rSCAN predicts that the (001) surface of rock-salt PbSe in Fm-3m (6.2 Å film) has an E_vac − E_VBM of 4.62 eV. DFT (PBEsol) predicts that GaAl(100) in C2/m, #12 (slab thickness = 14.2 Å) (remark: doubtful: the k-mesh, or the interpolation on it, may be too coarse) has a mean density of states in a window of roughly ±0.2 eV centred on EF of 0.320 states/eV per atom. DFT (PBE) predicts that In3Al2P5(11-20) in R3m, #160 (slab thickness = 6.1 Å) has an E_vac − E_VBM of 5.32 eV. DFT (PBE) gives Zr2RuPtNi2Si4 in C222, #21 a ΔHf of -0.83 eV per atom. DFT (PBEsol) gives HfBiZn(110) in P4/mmm, #123 (slab thickness = 6.8 Å) (remark: doubtful: the cells may differ in a second way, such as a distortion that only some of them made, so their differences needn't come from the stated change) a work function φ of 4.39 eV. PBEsol+D3 gives SnCN2H5IBr2 in Pm a ΔHf of -0.70 eV per atom. DFT (PBEsol) predicts that Zn2TeSe in Pmc21, #26 (remark: doubtful) has an average high-frequency dielectric constant of 8.162 and an isotropically averaged refractive index n(λ → ∞) of 2.857. DFT (PBE) predicts that Ga8PAs7 in Cm, #8 has a ΔHf of -0.35 eV per atom. DFT (PBEsol) predicts that the point defect In(Al) in CoCuAl in F-43m, #216 (on 1 of 8 sublattice sites) (remark: doubtful) has an energy of substitution of 0.76 eV. PBE+D3(BJ) gives a 2D sheet of NbWS2Se2 in Pm, #6 (layer count 2) a mean density of states in a window of roughly ±0.2 eV centred on EF of 0.428 states/eV per atom. HSE06@PBE gives a 2D sheet of orthorhombic SnS in Pnma, #62 (layer count 3) (remark: doubtful) a theoretical smallest valence-to-conduction band gap at the same k-point of 1.666 eV. Experimentally, bulk SnS (orthorhombic layered Pmcn, Pnma) has a smallest direct gap of 1.29 eV (300 K, polarised photoluminescence). DFT (PBE) predicts that Cs2Au2Br3Cl3 in Fmm2 has a theoretical largest Eg near the Fermi energy of 1.335 eV.